DFT results

Within DD-r2SCANH with spin-orbit coupling, CsBePO₄ (F4̄3m) is found to have a calculated band gap of 9.61 eV.

Within PBE, KAu4In2 (I4/mcm) is found to have a calculated band gap of 0.00 eV.

Within HSE06, Ba₂ZnAs₂ (Ibam) is found to have a calculated band gap of 1.21 eV.

RbGeSi₂As₃ (Cmc2₁) was studied in HSE06, where its calculated band gap equals 1.61 eV.

Within HSE06, CsZn₂InTe₄ (P2) is found to have a calculated band gap of 1.74 eV.

Within PBE, Li₉Al (C2/m) is found to have a calculated band gap of 0.00 eV.

Within r2SCAN, KCoO2 (Pna21) is found to have a calculated band gap of 0.55 eV.

Within r2SCAN, Th3Mn2Co2Si4 (Immm) is found to have a calculated band gap of 0.00 eV.

K2TlBiCl6 (Pc) was studied in r2SCAN+rVV10, where its calculated band gap equals 4.30 eV.

wolframite-type GaTaO₄ (P2/c) was studied in DD-r2SCANH with spin-orbit coupling, where its calculated band gap equals 6.01 eV. As measured, it has a band gap of 4.61 eV (powder, diffuse reflectance).

Within r2SCAN, Pt₃Zn₃Sn₄ (Im3̄m) is found to have a calculated band gap of 0.00 eV.

Within r2SCAN, SrPdGe₂As (I4mm) is found to have a calculated band gap of 0.00 eV.

Within r2SCANh, LuCd2TaO6 (R-3) is found to have a calculated band gap of 3.97 eV.

NaAgGa2O4 (I-4) was studied in r2SCANh, where its calculated band gap equals 2.18 eV.

Na2Pd2PtS4 (Immm) was studied in r2SCAN+rVV10, where its calculated band gap equals 0.90 eV.

NaAsS₂ (P2₁/c) was studied in DD-RSH-CAM with spin-orbit coupling, where its calculated band gap equals 2.55 eV. In experiments on it, the band gap is 2.23 eV.